- Mn2Ge in P63/mmc, -2% uniaxial strain along [0001]: DFT (PBEsol) V/N 12 A^3/atom
- CsI$_{3}$ in R$\bar{3}$m: DFT (PBEsol) V/N 72 A^3/atom; vs experiment: CsI3 (Pnma): volume 47.45 Å³/atom (diffraction)